Simulation summary

A15 Zr3Au [Pm-3n] was studied in RPBE, where its V/N equals 21.5 Å^3/atom. In the lab, Zr3Au (Pm-3n) shows a volume of 20.64 Å³/atom (diffraction).

rock-salt VO [Fm-3m] was studied in HSE06, where its heat of formation equals -2.48 eV per atom. As measured, it has a formation enthalpy of -432 kJ/mol (298 K).

Bi$_{2}$CdS$_{4}$ (bismuth cadmium sulfide) [No. 12] was studied in PBE+D3, where its cell parameter a equals 13.021 Å, its b-axis length equals 3.973 Å, its cell length c equals 14.512 Å and its angle between the a and c axes equals 116.73 °. When Bi2CdS4 (C2/m) is measured, a = 13.12, b = 3.986, c = 14.623 Å (single crystal, 296.2 K, single-crystal X-ray diffraction, on the paper's own axes).

Within RPBE, CsCl-type ScRu is found to have a heat of formation of -0.49 eV per atom. Experimentally, it has a formation enthalpy of -89 kJ/mol (powder, direct synthesis calorimetry).

thortveitite-type manganese pyrophosphate [No. 12] was studied in BLYP, where its static k value equals 15.9. Experiment gives Mn2P2O7 (C2/m) a static permittivity of 7.34 (powder, microwave dielectric measurement).

Within revPBE+D3, NaBa4Sb3O12 [Im-3m] (remark: of the electrons alone, at long wavelengths) is found to have a refr. index of 2.09 and a birefringence δ of 0.000.

scheelite-type barium tungstate was studied in r2SCAN+rVV10, corrected for spin-orbit coupling, where its heat of formation equals -2.89 eV per atom. As measured, BaWO4 (I41/a) has a formation enthalpy of -402 kcal/mol, or -2.91 eV/atom (298 K).

LuNiSi$_{3}$ (lutetium nickel silicide) [No. 65] was studied in revPBE+D3, where its longitudinal wave velocity v$_{l}$ equals 6.16 km/s, its transverse sound velocity equals 3.68 km/s and its θ$_{Debye}$ equals 490 K.

β-sodium ferrite was studied in RPBE, where its cell parameter a equals 5.811 Å, its b-axis length equals 7.181 Å and its cell length c equals 5.539 Å. In experiments on it, a = 5.672, b = 7.136, c = 5.377 Å (diffraction, on the paper's own axes).

Within revTPSS, WB$_{4}$ (tungsten tetraboride) [No. 194] is found to have a heat of formation of -0.26 eV per atom.

CsCl-type TlBr [Pm-3m] (on the r2SCAN+rVV10 structure) was studied in r2SCAN+rVV10 with independent particles and HSE06's gap, at long wavelengths, where its refr. index equals 2.40 and its birefringence δ equals 0.000. Experimentally, it has a refractive index of 2.3 (at 750 nm).

Within r2SCANh, A15 triniobium aluminide is found to have a V/N of 17.3 Å^3/atom.